DFT results

Crystal; Symmetry; Case; Method; Remark; Result; observed
CsBrCl2; No. 194; biaxial ε∥ = +1%, (0001) plane; DFT-HSE06; -; "a-axis lattice constant 5.766 Å; lattice constant c 14.56 Å; ρ_calc 2.248 g/cm3; average nearest-neighbor distance 2.679 Å; minimum distance from Br to its nearest neighbors 2.387 Å; distance from bromine to the furthest atom in its first coordination sphere 2.387 Å"; -
PtIn3; I4/mmm; -; r2SCAN+SOC; -; E_f -0.05 eV per atom; -
Cd2STe; No. 123; -; DFT-r2SCAN; -; "density of states N(E) averaged over approximately EF ± 0.2 eV 0.159 states/eV per atom; average band velocity magnitude at EF 4.787 10⁵ m/s"; -
LuSiO; R-3m; -; MACE-MPA-0 (machine-learned potential); -; B0 136 GPa; -
cubic K2TeBr6; -; -1% uniaxial deformation along [001]; DFT-HSE06; -; "calculated lowest direct bandgap 2.873 eV; ΔE vs. the undeformed cell 0.113 meV/atom; σ_uniaxial (tensile > 0) -0.119 GPa"; -
V2Al; No. 69; -; DFT-HSE06; -; "density of states N(E) averaged over approximately EF ± 0.2 eV 0.483 states/eV per atom; average band velocity magnitude at EF 4.766 10⁵ m/s; GH 81.32 GPa; Hill-averaged Young's modulus 211.0 GPa; energy difference ΔE with respect to the I4/mmm phase 46.15 meV/atom; Poisson's ratio (Hill) 0.297"; -
Ba2UZnO6; No. 225; biaxial ε∥ = +3%, (001) plane; DFT-r2SCAN; -; "ρ_calc 7.337 g/cm3; average nearest-neighbor distance 2.237 Å; minimum distance from Zn to its nearest neighbors 1.995 Å; distance from zinc to the furthest atom in its first coordination sphere 2.237 Å; strain along the (001) plane normal -2.909 %"; -
TiRu4Al3; P4/mmm; -; DFT-PBEsol; -; average volume per atom 13.4 Å³/atom; -
NaGaBi; C2/m; -; PET-OMat-S (machine-learned potential); without LO-TO splitting; ω_max(Γ) 174 cm-1; -
Ru3Ni5; No. 65; -; DFT-PBEsol; -; average volume per atom 11.5 Å³/atom; -
wurtzite BeO; -; -2.4% uniaxial deformation along [1-100]; MS1; -; average volume per atom 6.8 Å³/atom; unstrained BeO (P63mc): volume 6.90 Å³/atom (diffraction)
CuGa2PS2; No. 119; -; DFT-PBEsol; -; lowest zone-center optical phonon frequency (negative if imaginary) 76.88 cm-1; -
Mg3MoN3; No. 63; biaxial ε∥ = +1.6%, (001) plane; DFT-PBEsol; -; average volume per atom 11.7 Å³/atom; -
MgSc3Se; No. 65; -; DFT-r2SCAN; -; average volume per atom 24.9 Å³/atom; -
HfZr2Zn3; No. 139; ordered I4/mmm structure with 67% unlike-atom pairs; DFT (LDA); -; density of states N(E) averaged over approximately EF ± 0.4 eV 0.509 states/eV per atom; -
rocksalt InP; No. 225; -; TM; -; average volume per atom 20.3 Å³/atom; InP (F-43m): volume 25.03 Å³/atom (diffraction)